Calculated properties

crystal & space group & system & lab value & method & result \\
\hline
ZrO2 & Pca21 & - & ZrO2 (P21/c): band gap 5.5 eV & r2SCAN+D3(BJ)-ATM & calculated widest band gap in the vicinity of the Fermi level 4.458 eV; calculated ε(lowest unoccupied) − ε(highest occupied) 4.458 eV \\
Cu4Sn & P4/nbm & - & - & DFT-HSE06 & calculated bandgap energy 0.00 eV \\
Mo$_3$WTa$_2$N$_4$ & P4mm & (110) surface plane, 8.5-Å-thick slab & - & BEEF-vdW & calculated bandgap energy 0.00 eV \\
MnFe2CoNi2 & P4mm & - & - & HSEsol & net spin moment 2.11 μ_B/atom \\